DFT results

| Crystal | Symmetry | Case | Method | Remark | Result | experimental value |
|---|---|---|---|---|---|---|
| Lu2S2BrI | Pmm2 | - | r2SCAN+D4 | - | formation energy -2.3 eV per atom | - |
| MoPt2-type Pt₂V | - | biaxial ε∥ = -0.75%, (010) plane | PBEsol | - | calculated band gap 0.0 eV | - |
| Al₄P₃As | P4̄m2 | biaxial ε∥ = +2%, (001) plane | GFN1-xTB (tight binding) | without LO-TO splitting | highest zone-center phonon 404 cm⁻¹ | - |
| Cd₄PdSr | F4̄3m | - | r2SCAN | - | formation energy -0.2 eV per atom | - |
| Tl₂Ca₂SrAs₄ | C2/m | using the SrCa₂In₂As₄ cell parameters | HSE06 | - | calculated smallest direct gap 0.658 eV | - |
| MgLi₂Br₄ | Cmmm | strained +1.5% in shear between [100] and [001] | MACE-MPA-0 (machine-learned potential) | without LO-TO splitting | highest zone-center phonon 329 cm⁻¹ | - |
| tetragonal lead titanate | P4mm | strained +1.5% in shear between [110] and [001] | N12-SX | - | calculated band gap 3.2 eV | - |
| Ga₅Sb₃Te₃ | Pmm2 | - | HSE06 | - | formation energy -0.3 eV per atom | - |
| Ga₂Se₃ (gallium(III) selenide) | Cm | - | PBEsol | - | formation energy -0.5 eV per atom | Ga2Se3 (cubic, F-43m): formation enthalpy = -408.8 kJ/mol (298 K) |
| Cd2HgZn3Se6 | P3m1 | - | PET-OMat-S (machine-learned potential) | - | bulk modulus 48 GPa | - |
| AuPd | Pmma | - | N12 | - | lowest optical phonon at the zone centre (negative if imaginary) 53.45 cm⁻¹ | - |
| HfCr2SiC4 | P3m1 | - | r2SCAN | doubtful; without LO-TO splitting | highest zone-center phonon 724 cm⁻¹ | - |
| ZnRh₂Mo | P4/mmm | - | optB86b-vdW | - | formation energy -0.3 eV per atom | - |
| SnPS3 | R-3 | -3% uniaxial strain along [11-20] | r2SCAN+rVV10 | doubtful: the cells may differ in a second way, such as a distortion that only some of them made, so their differences needn't come from the stated change; without LO-TO splitting | highest zone-center phonon 588 cm⁻¹ | - |
| SrMgAl4 | P6/mmm | +1% uniaxial strain along [11-20] | SCAN | - | density of states within about 0.2 eV of the Fermi level 0.424 states/eV per atom | - |
| Nb₄Ta₃ | I4/mmm | biaxial ε∥ = -0.8%, (001) plane | r2SCAN | - | strain normal to the (001) plane 1.009 % | - |
| SnTi₂CaSrO₈ | Cm | - | r2SCAN | without LO-TO splitting | highest zone-center phonon 683 cm⁻¹ | - |
| MgO | Fm-3m | +1.5% uniaxial strain along [111], other dimensions held | WC | - | energy relative to the unstrained cell 2.289 meV/atom; uniaxial stress, positive in tension 5.149 GPa | - |
| PdPtTa₂ | Cmmm | biaxial ε∥ = +1.5%, (001) plane | LAK | - | density of states within about 0.2 eV of the Fermi level 0.607 states/eV per atom; mean Fermi velocity 5.510 10⁵ m/s; mean in-plane stress, positive in tension 6.603 GPa | - |
| V₅Si | Cmmm | - | PBEsol | - | volume 13 Å³ per atom | - |
| WSSe | C2/m | - | rVV10 | - | calculated band gap 0.0 eV | WSSe (P3m1): optical gap = 1.9 eV (film, 1 layer, 0 K, photoluminescence) |
| GaIrCu₂ | P4/mmm | - | r2SCAN | - | volume 13 Å³ per atom | - |
| B₃N₂P | I4̄m2 | uniaxial strain ∥ [100]: +4.5% | PBEsol | without LO-TO splitting | highest zone-center phonon 1006 cm⁻¹ | - |
| CdSr₂BaTe₄ | P2/m | - | MACE-MPA-0 (machine-learned potential) | - | volume 37 Å³ per atom | - |